We ran PBE+D3(BJ) on a 2D sheet of BiSbTe₃ and found that its theoretical maximum gap around the Fermi energy is 0.852 eV and its theoretical energy of the lowest unoccupied state relative to the highest occupied state is 0.852 eV.

When CdZn3O4 (P3m1) is calculated with DFT-r2SCAN, the theoretical maximum gap around the Fermi energy is 0.569 eV and the theoretical energy of the lowest unoccupied state relative to the highest occupied state is 0.569 eV. In the lab, CdZn3O4 (alloy, P63mc) shows a band gap of 2.46 eV (film, near-band-edge luminescence).

When a neutral vacant hafnium site in HZO (HfZrO₄) (P4̄m2, #115) (calculated in a cell of 24 atoms) is calculated with revPBE, the theoretical maximum gap around the Fermi energy is 2.967 eV and the theoretical energy of the lowest unoccupied state relative to the highest occupied state is 0.261 eV.

When K3SbSe4 (R3c) is calculated with HSE06@PBE (remark: doubtful), the theoretical maximum gap around the Fermi energy is 2.316 eV.

When a neutral vacant germanium site in Cs₂Ge₃O₉Ti (P6₃/m, #176) (calculated in a cell of 30 atoms) is calculated with DFT-HSE06 (remark: doubtful), the theoretical maximum gap around the Fermi energy is 1.493 eV.

We ran HSE06+D3(BJ) on a neutral vacant gallium site (next to 1 Ga and 3 S) in a sheet of Ga₂SSe (calculated in a cell of 36 atoms) and found that its theoretical maximum gap around the Fermi energy is 1.661 eV, its theoretical energy of the lowest unoccupied state relative to the highest occupied state is 0.355 eV, its net magnetic moment of the simulation cell (spin only) is 1 Bohr magnetons and its largest local spin magnetic moment μ_spin is 0.123 Bohr magnetons.

We ran LAK on a zirconium atom occupying a scandium lattice site in Al₃O₆Sc (R3, #146) (1 out of 4) and found that its theoretical maximum gap around the Fermi energy is 5.790 eV and its theoretical energy of the lowest unoccupied state relative to the highest occupied state is 0.000 eV.

When a lead atom occupying an indium lattice site (site 2 of 4) in AlGa₃In₄N₈ (P3m1, #156) (1 out of 12) is calculated with SCAN, the theoretical maximum gap around the Fermi energy is 0.245 eV and the theoretical energy of the lowest unoccupied state relative to the highest occupied state is 0.000 eV.

We ran rSCAN on N substituting for O (site 3 of 3) in Ta2O5 (Pmmn) (10% N) (remark: doubtful) and found that its theoretical maximum gap around the Fermi energy is 0.597 eV. Measurements on Ta2O5 (phase not stated) find a band gap of 4.0 eV (n-type).

We ran DFT-HSE06 on a niobium atom occupying a tellurium lattice site in Li₂O₆TeZr (R3, #146) (1 out of 4) and found that its theoretical maximum gap around the Fermi energy is 3.871 eV, its theoretical energy of the lowest unoccupied state relative to the highest occupied state is 0.487 eV, its net magnetic moment of the simulation cell (spin only) is 1 Bohr magnetons and its largest local spin magnetic moment μ_spin is 0.257 Bohr magnetons. Experiment gives undoped Li2O6TeZr (R3) a band gap of 4.06 eV.

When a neutral vacant hafnium site in monoclinic hafnia (calculated in a cell of 24 atoms) is calculated with RPBE, the theoretical maximum gap around the Fermi energy is 3.733 eV and the theoretical energy of the lowest unoccupied state relative to the highest occupied state is 0.000 eV. In experiments on undoped HfO2 (monoclinic, P21/c), the band gap is 5.7 eV.

When Bi substituting for Te in MgTe (Cmc21) (under +1.5% of biaxial strain in the (10-10) plane, 1 in 16) is calculated with HSE06@PBE, the theoretical maximum gap around the Fermi energy is 1.620 eV, the theoretical energy of the lowest unoccupied state relative to the highest occupied state is 0.847 eV, the net magnetic moment of the simulation cell (spin only) is 1 Bohr magnetons and the largest local spin magnetic moment μ_spin is 0.200 Bohr magnetons. Experiment gives undoped MgTe (F-43m) a band gap of 3.6 eV.

When a neutral vacant germanium site in Ge₂N₈Si₃Sn (C2, #5) (calculated in a cell of 28 atoms) is calculated with DFT-PBE, the theoretical maximum gap around the Fermi energy is 1.266 eV and the theoretical energy of the lowest unoccupied state relative to the highest occupied state is 0.034 eV.

When a neutral oxygen interstitial defect in GeN₈Si₅ (I4̄, #82) (calculated in a cell of 28 atoms) is calculated with HSE06@PBE, the theoretical maximum gap around the Fermi energy is 4.685 eV and the theoretical energy of the lowest unoccupied state relative to the highest occupied state is 4.685 eV.

We ran DFT-r2SCAN on SnGeO2 (P4/nmm) and found that its theoretical maximum gap around the Fermi energy is 1.286 eV and its theoretical energy of the lowest unoccupied state relative to the highest occupied state is 1.286 eV.

When Au2O (Pn-3m) is calculated with DFT-r2SCAN, the theoretical maximum gap around the Fermi energy is 0.248 eV and the theoretical energy of the lowest unoccupied state relative to the highest occupied state is 0.248 eV.

When a nitrogen atom occupying an oxygen lattice site (6-fold site) in O₆SnSr₂Zr (I4/m, #87) (x_N = 16.7%) is calculated with DFT-r2SCAN, the theoretical maximum gap around the Fermi energy is 3.271 eV.

We ran GFN1-xTB (tight binding) on C₇Si (P4̄2m, #111) (with +0.8% equibiaxial strain applied parallel to (001)) and found that its theoretical maximum gap around the Fermi energy is 4.458 eV and its theoretical energy of the lowest unoccupied state relative to the highest occupied state is 4.458 eV.

We ran r2SCANh on Ge₉Si (R3m, #160) and found that its theoretical maximum gap around the Fermi energy is 0.935 eV and its theoretical energy of the lowest unoccupied state relative to the highest occupied state is 0.935 eV.

When Ga₃O₇P (R3m, #160) is calculated with HSE06@PBE, the theoretical maximum gap around the Fermi energy is 5.301 eV and the theoretical energy of the lowest unoccupied state relative to the highest occupied state is 5.301 eV.

When a neutral titanium antisite on the barium site (site 1 of 2) in BTO (BaTiO₃) (C222₁, #20) (calculated in a cell of 30 atoms) is calculated with LDA+U, the theoretical maximum gap around the Fermi energy is 1.839 eV and the theoretical energy of the lowest unoccupied state relative to the highest occupied state is 0.035 eV. In experiments on undoped BaTiO3 (perovskite, P4mm), the band gap is 3.3 eV (approximate).

We ran rVV10 on a hafnium atom occupying a lanthanum lattice site in rhombohedral perovskite LAO (1 out of 8) and found that its theoretical maximum gap around the Fermi energy is 4.155 eV and its theoretical energy of the lowest unoccupied state relative to the highest occupied state is 0.000 eV. In the lab, undoped LaAlO3 (R-3c) shows a band gap of 5.6 eV (single crystal, optical measurement).

When a scandium atom occupying a tungsten lattice site in MoSe₂Te₂W (P3m1, #156) (1 out of 4) is calculated with PBEsol0, the theoretical maximum gap around the Fermi energy is 0.922 eV, the theoretical energy of the lowest unoccupied state relative to the highest occupied state is 0.922 eV, the net magnetic moment of the simulation cell (spin only) is 1 Bohr magnetons and the largest local spin magnetic moment μ_spin is 0.224 Bohr magnetons.

When a neutral vacant silicon site (site 2 of 2) in kyanite (Al₂O₅Si) (P1̄, #2) (calculated in a cell of 32 atoms) is calculated with HSE06@PBE, the theoretical maximum gap around the Fermi energy is 4.096 eV, the theoretical energy of the lowest unoccupied state relative to the highest occupied state is 1.592 eV, the net magnetic moment of the simulation cell (spin only) is 4 Bohr magnetons and the largest local spin magnetic moment μ_spin is 0.527 Bohr magnetons. Experimentally, undoped Al2O5Si (kyanite, P-1) has a band gap of 9.4 eV (300 K, normal-incidence specular reflectance).